Calculations on K3S2 (space group Immm) with HSE06 yield a calculated E_g^dir of 3.20 eV.
With HSE06, we obtain for monoclinic C3SeCl (space group P2/c, monoclinic) a calculated E_g^dir of 2.13 eV.
With HSE06, we obtain for rhombohedral calcium gallium nitride CaGa2N2 (space group R-3m, rhombohedral) a calculated E_g^dir of 2.35 eV, a mass per unit volume of 5.22 g/cm³ and a formation energy with respect to competing phases of 16 meV atom⁻¹.
Calculations on tetragonal Ga2GeI2 (space group I-4m2, tetragonal) with r2SCAN+rVV10 yield a calculated E_g^dir of 1.24 eV.
With HSE06, we obtain for CaTiSiO5 (space group C2/c) a calculated E_g^dir of 4.80 eV.
With HSE06, we obtain for cubic thallium copper scandium bromide Tl2CuScBr6 (space group Fm-3m, cubic) a calculated E_g^dir of 3.36 eV.
With HSE06, we obtain for rhombohedral WTeO6 (space group R-3, rhombohedral) a calculated E_g^dir of 3.81 eV and a mass per unit volume of 6.82 g/cm³.
With HSE06, we obtain for PbLaGaS4 (space group P21) a calculated E_g^dir of 3.34 eV and a calculated band-gap energy (incl. SOC) of 2.80 eV.
With HSE06, we obtain for NaLiO2 (space group P63/mmc) a calculated E_g^dir of 3.74 eV.
With r2SCAN, we obtain for tetragonal lanthanum niobium oxide LaNbO4 (space group I4_1/amd, tetragonal) a calculated E_g^dir of 4.79 eV. When LaNbO4 (C2/c) is measured, the optical gap is 4.35 eV (from a fit that allows for excitons, at an unstated temperature, by diffuse reflectance, on a powder).
Calculations on monoclinic PbS2C2N2 (space group C2/c, monoclinic) with r2SCAN+rVV10 yield a calculated E_g^dir of 2.98 eV.
Calculations on tetragonal sodium copper oxide NaCuO (space group I4/mmm, tetragonal) with HSE06 yield a calculated E_g^dir of 2.83 eV.
With HSE06, we obtain for orthorhombic barium copper scandium telluride BaCuScTe3 (space group Cmcm, orthorhombic) a calculated E_g^dir of 1.27 eV.
Calculations on TlSbS2 (space group C2/c) with HSE06 yield a calculated E_g^dir of 1.67 eV. As measured, TlSbS2 (P-1) has a smallest direct gap of 1.69 eV (300 K, reflectivity).
Calculations on orthorhombic InBePO4 (space group Pna2_1, orthorhombic) with HSE06 yield a calculated E_g^dir of 3.49 eV.
With HSE06, we obtain for AgCN (space group R3m) a calculated E_g^dir of 4.92 eV.
With HSE06, we obtain for tetragonal ZrBa2O3F2 (space group I-4m2, tetragonal) a calculated E_g^dir of 4.65 eV.
Calculations on rhombohedral Sn2SI2 (space group R-3m, rhombohedral) with HSE06 yield a calculated E_g^dir of 1.19 eV.
Calculations on monoclinic copper cobalt rhodium oxide Cu2CoRhO4 (space group C2/m, monoclinic) with HSE06 yield a calculated E_g^dir of 2.42 eV.
Calculations on monoclinic silver telluride Ag2Te (space group C2/c, monoclinic) (spin polarisation off) with HSE06 yield a calculated E_g^dir of 1.39 eV and a mass per unit volume of 5.89 g/cm³. Experimentally, Ag2Te (P21/c) has a density of 8.32 g/cm³.
With HSE06, we obtain for hexagonal La3MoO9B (space group P6_3, hexagonal) a calculated E_g^dir of 3.90 eV.
With HSE06, we obtain for ScOCl (space group P4/nmm) a calculated E_g^dir of 5.86 eV.
Calculations on Li5Nb5W3O24 (space group R3) with HSE06 yield a calculated E_g^dir of 4.55 eV and a calculated band-gap energy (incl. SOC) of 4.41 eV.
With HSE06, we obtain for cubic Zr-Au-In compound ZrAuIn (space group F-43m, cubic) a calculated E_g^dir of 0.88 eV.
With HSE06, we obtain for orthorhombic Ga2K2As2O7 (space group Imm2, orthorhombic) a calculated E_g^dir of 4.91 eV.
With HSE06, we obtain for monoclinic Hg4SiS6 (space group Cc, monoclinic) a calculated E_g^dir of 1.34 eV, a calculated band-gap energy (incl. SOC) of 1.30 eV, a mass per unit volume of 6.41 g/cm³ and a formation energy with respect to competing phases of 11 meV atom⁻¹. In the lab, Hg4SiS6 (Cc) shows a density of 6.67 g/cm³ (monoclinic).
Calculations on rock-salt CaSe (space group Fm-3m, cubic) with HSE06 yield a calculated E_g^dir of 4.04 eV, a mass per unit volume of 3.76 g/cm³ and a formation energy with respect to competing phases of -1161 meV atom⁻¹. In experiments on it, the smallest direct gap is 4.9 eV and the density is 3.8 g/cm³ (cubic, 298 K).
Calculations on LaVN3 (space group P1) with HSE06 yield a calculated E_g^dir of 2.01 eV.
Calculations on NaCaAs (space group P4/nmm) with HSE06 yield a calculated E_g^dir of 1.92 eV.
Calculations on Ho3TaO7 (space group C2221) with r2SCAN (remark: 4f levels left out) yield a calculated E_g^dir of 4.25 eV.
With HSE06, we obtain for delafossite AgLuO2 (space group R-3m, rhombohedral) a calculated E_g^dir of 4.37 eV.
With HSE06, we obtain for wadeite-type K2Si4O9 a calculated E_g^dir of 7.00 eV.